Simulation summary

When cubic ordered CdS0.25Se0.75 [P-43m, #215] is calculated with PBEsol (remark: without LO-TO splitting), the maximum zone-center phonon frequency (no LO-TO splitting) is 256 cm⁻¹.

We ran HSE06 on O2Ti-B (+0.75% shear strain between [001] and [010]) and found that its calculated band gap E_g is 4.38 eV. As measured, O2Ti (O2Ti (B), C2/m) has a band gap of 3.0 eV (n-type).

We ran r2SCAN+rVV10 on rhombohedral Ba2CoIn [R3m, #160] and found that its enthalpy of formation is 0.10 eV per atom.

We ran r²SCAN on tetragonal Pd2Ti [I4/mmm, #139] (-3% uniaxial strain along [001]) and found that its N(E) within ~0.2 eV of E_F is 0.643 states/eV per atom, its average Fermi velocity is 3.296 10⁵ m/s, its energy difference ΔE with respect to the unstrained lattice is 6.410 meV/atom and its tension-positive uniaxial stress is -4.765 GPa.

When orthorhombic ordered SrSe0.25Te0.75 [Cmmm, #65] is calculated with PBEsol, the m_h* (harmonic average over directions) is 0.363 m_e, the G_Hill is 23.28 GPa, the polycrystalline Young's modulus (Hill) is 57.90 GPa, the Hill-averaged Poisson ratio is 0.243 and the polycrystalline longitudinal elastic wave velocity v_l is 3.752 km s⁻¹.

When AlB2-type B2Sc is calculated with vdW-DF2, the volume is 10.3 Å^3/atom. Experimentally, it has a volume of 10.08 Å³/atom (diffraction).

We ran LDA on tetragonal Cu4Sn [I4/m, #87] (+1.6% biaxial strain in the (001) plane) and found that its N(E) within ~0.2 eV of E_F is 0.269 states/eV per atom.

When monoclinic Hg4Mg2SSe5 [Cm, #8] (+1.5% biaxial strain in the (100) plane) is calculated with r²SCAN, the wavenumber of the lowest-lying optical phonon at the Brillouin zone centre (negative if imaginary) is 22.88 cm⁻¹.

When triclinic Ag2BaHfSSe3 [P1, #1] is calculated with r²SCAN, the m_h* (harmonic average over directions) is 0.402 m_e, the G_Hill is 11.06 GPa, the polycrystalline Young's modulus (Hill) is 29.81 GPa, the maximum phonon frequency at Γ (simulation cell) is 350.8 cm⁻¹, the mixing energy relative to BaAg2HfSe4 and BaAg2HfS4 in the I222 structure is 1.652 meV/atom and the Hill-averaged Poisson ratio is 0.348.

We ran r²SCAN on tetragonal BiTiZn [I4/mmm, #139] and found that its enthalpy of formation is -0.21 eV per atom.

When K2HfCl2Br4 [C2/m] is calculated with PBEsol, the enthalpy of formation is -1.84 eV per atom.

When cubic Cu3Sn [Pm-3m, #221] is calculated with r2SCAN+rVV10, the calculated band gap E_g is 0.00 eV. In the lab, Cu3Sn (Cmcm) shows a band gap of 0 eV (metallic, no gap).